Calculated properties

According to r2SCAN+U, KGe<sub>2</sub>V<sub>3</sub>O<sub>9</sub> (Cmcm, orthorhombic) has an atomic volume of 13.6 Å³/atom.
According to DFT-PBE, La<sub>2</sub>Ir<sub>3</sub>PtSi<sub>4</sub> (P-4m2, tetragonal) has an atomic volume of 17.8 Å³/atom.
At the DFT-r2SCAN level, LaRhZn2 (R-3m) (no spin) shows an atomic volume of 18.7 Å³/atom.
According to DFT-r2SCAN, chalcopyrite zinc tin phosphide has an atomic volume of 22.6 Å³/atom.
At the DFT-r2SCAN level, CaGe2 (P-3m1) shows an atomic volume of 23.7 Å³/atom.
According to DFT-r2SCAN, LaAuGa (P-6m2, hexagonal) has an atomic volume of 23.8 Å³/atom.
According to r2SCAN+rVV10, Pd2IBrCl2 (Pc) has an atomic volume of 25.3 Å³/atom.
According to DFT-PBE, Ta<sub>2</sub>NbSi (Pnma, orthorhombic) has an atomic volume of 17.1 Å³/atom.
According to DFT-PBE, GdAu2In (Fm-3m) has an atomic volume of 22.0 Å³/atom. Measurements on it find a volume of 20.89 Å³/atom (diffraction).
At the DFT-PBE level, LaFe<sub>2</sub>Co<sub>3</sub> (P6/mmm, hexagonal) shows an atomic volume of 14.9 Å³/atom.
According to vdW-DF-cx, SrGe<sub>2</sub>Br<sub>6</sub> (R3, rhombohedral) has an atomic volume of 32.7 Å³/atom.
At the DFT-PBE level, LaOsP (P4/nmm, tetragonal) (spin-paired calculation) shows an atomic volume of 22.4 Å³/atom.
At the DFT-PBE level, Li<sub>2</sub>YGa (Pmma, orthorhombic) shows an atomic volume of 21.7 Å³/atom.
According to r2SCAN+rVV10, AgIn5Po8 (P-4) has an atomic volume of 37.4 Å³/atom.
At the DFT-PBE level, defect chalcopyrite HgIn<sub>2</sub>Te<sub>4</sub> shows an atomic volume of 37.2 Å³/atom. When it is measured, the volume is 33.81 Å³/atom (diffraction).
According to DFT-r2SCAN, YCu<sub>3</sub>Ni<sub>4</sub>O<sub>12</sub> (Im-3, cubic) has an atomic volume of 9.2 Å³/atom.
According to DFT-r2SCAN, SrEuGa4H4 (P-3m1) has an atomic volume of 15.2 Å³/atom.
According to DFT-r2SCAN, Ba<sub>3</sub>Zr<sub>2</sub>Os<sub>2</sub>O<sub>12</sub> (Pn-3m, cubic) has an atomic volume of 14.1 Å³/atom.
According to r2SCAN+rVV10, LuBiO<sub>3</sub> (Pnma, orthorhombic) has an atomic volume of 15.5 Å³/atom.
At the r2SCAN+U level, SrLaMnFeO<sub>6</sub> (R3, rhombohedral) shows an atomic volume of 11.6 Å³/atom.
According to DFT-PBE, In<sub>7</sub>IrSiO<sub>8</sub> (F-43m, cubic) has an atomic volume of 15.8 Å³/atom.
At the DFT-r2SCAN level, Sr2CuO2(OH)2 (C2/m) shows an atomic volume of 13.8 Å³/atom.
At the r2SCAN+rVV10 level, BaSrHf₂O₆ (Imm2, #44) shows an atomic volume of 14.0 Å³/atom.
According to PBE0, Rb<sub>2</sub>HgZnF<sub>6</sub> (Fm-3m, cubic) has an atomic volume of 16.3 Å³/atom.